HSE06 predicts that a neutral vacant O site (Va_{O}) (site 3 of 3) in B-Ta₂O₅ in C2/c, no. 15 (supercell size: 28 atoms) has a theoretical max. energy gap near E_F of 2.646 eV and a theoretical electronic gap between occupied and empty levels of 1.283 eV. Experiment gives undoped Ta2O5 (Amm2) a band gap of 4.0 eV (powder, diffuse reflectance).

r²SCAN+rVV10 predicts that a 2D sheet of MoWZrS₆ in Cm, no. 8 (2 layers thick) has an EA of 5.97 eV.

r2SCAN predicts that a substitutional Ta impurity at the Ti site (Ta_{Ti}) (10-fold site) in NiPtTi₂Si₂ in R3m, no. 160 (1/8 substitution) has a ΔE_sub of 1.36 eV.

PBEsol predicts that a substitutional Cr impurity at the Fe site (Cr_{Fe}) in FeMn₃B₄ in Pm, no. 6 (1/4 substitution) has a D(E) averaged from about 0.4 eV below to about 0.4 eV above E_F of 0.630 states/eV per atom, a degree of spin polarisation around E_F of 7.92 %, a M_tot per cell of 26.29 μ_B and a max. atomic spin moment m_s of 1.775 μ_B.

HISS gives As substituting for Si in Ge8SiC in Imm2 (1 in 5) a D(E) averaged from about 0.4 eV below to about 0.4 eV above E_F of 0.099 states/eV per atom.

HSE06 gives the (001) surface of rock-salt YS in Fm-3m (16.4 Å film) a theoretical bandgap of 0.00 eV. Experiment gives bulk YS (Fm-3m) a band gap of 0 eV (a metal, no gap).

optB88-vdW predicts that the (100) surface of SrMgZnGa2 in I-4m2 (8.7 Å film) has a D(E) averaged from about 0.2 eV below to about 0.2 eV above E_F of 0.484 states/eV per atom.

r2SCAN gives AgAuZrHf in P4mm, no. 99 a D(E) averaged from about 0.4 eV below to about 0.4 eV above E_F of 0.491 states/eV per atom.

PET-OMAD-S (machine-learned potential) predicts that Zn₂Au₃Cu₃Ba₈ in Fmm2, no. 42 has a K_0 of 24 GPa.

PBEsol predicts that Pt₄Co₃Mo₂ in C2/m, no. 12 has a cell volume per atom of 13.5 Å³/atom.

PBEsol predicts that rock-salt TaC in Fm-3m has a cell volume per atom of 10.9 Å³/atom. Experimentally, it has a volume of 11.04 Å³/atom (diffraction).

PBEsol gives a substitutional Ni impurity at the Ru site (Ni_{Ru}) (site 3 of 3) in Co₂Ru₅ in R3̄m, no. 166 (doped with 5% nickel) a D(E) averaged from about 0.4 eV below to about 0.4 eV above E_F of 1.190 states/eV per atom, a degree of spin polarisation around E_F of -16.71 %, a M_tot per cell of 12 μ_B and a max. atomic spin moment m_s of 1.587 μ_B.

MACE-MPA-0 (machine-learned potential) gives RuTa₅ in C2/m, no. 12 a cell volume per atom of 17.4 Å³/atom.

rev-vdW-DF2 predicts that BiSe2Cl4 in P-1 has a cell volume per atom of 29.8 Å³/atom.

PBEsol gives the (110) surface of CrMo₈ in I4/mmm, no. 139 (film 13.1 angstroms in thickness) an electron work function of 4.71 eV.

HSE06 gives Li substituting for Si in YSi2 in P6/mmm (2.78% Li) a D(E) averaged from about 0.4 eV below to about 0.4 eV above E_F of 0.467 states/eV per atom.